DFT results

Formula  Space group  expt.  Theory  Remark  Cell volume per atom [Å³/atom]
triclinic Ba4Au3  #2  -  PBEsol  doubtful: it relaxed to a cell whose proportions differ from the given one's by over 8%  39.8
monoclinic Y3Sc2AlN6  #12  -  r2SCAN+rVV10  -  12.5
monoclinic Ba3Mg2As4  #12  -  r²SCAN  -  29.7
AuAg3  C2/m  -  PBEsol  -  16.7
Hf2AlN  R-3m  -  SevenNet-0 (machine-learned potential)  -  15.9
B10N8AsP  C222  -  PBEsol  -  7.0
rhombohedral Sc2InSe  #166  -  PBEsol  -  21.7
monoclinic ZrCoZn  #11  -  PET-OMat-S (machine-learned potential)  -  15.4
tetragonal Co3PtNi2  #141  -  PBEsol  -  11.3
tetragonal CrCoNi2S4  #111  -  r²SCAN  doubtful  17.4
tetragonal Pd4CuAl3  #123  -  r²SCAN  -  13.9
monoclinic Sc2Nb2Fe2SiGe3  #8  -  r2SCAN+rVV10  -  15.7
In5GaP6  Pm  -  PET-OMat-S (machine-learned potential)  -  25.5
tetragonal SrCd2Ge2  #139  volume 24.18 Å³/atom (diffraction)  PBEsol  -  23.2
Co2Ni5Pt3Cu6  P1  -  r²SCAN  doubtful  12.0
rhombohedral LaScO3  #161  LaScO3 (Pnma): volume 13.31 Å³/atom (diffraction)  r²SCAN  -  13.4
monoclinic CsRbNa2Zn2S4  #5  -  HSE06  -  26.3
hexagonal MgYAl  #194  -  r²SCAN  -  22.9
triclinic Cu3Nb2O8  #2  -  HSE06  not the ground state  11.6
triclinic HfTiTa2Pt2S12  #1  -  r2SCAN+D3(BJ)  -  19.9
Rb4SeTe  R-3m  -  PET-MAD-S 1.6 (machine-learned potential)  -  47.2
tetragonal BaAu2BiSb  #129  -  LDA  -  26.7
tetragonal Pu2Pd2In  #127  -  PET-OMat-S (machine-learned potential)  not the ground state  22.8
orthorhombic La2YRhPd2Sn3  #38  -  PBEsol  -  22.2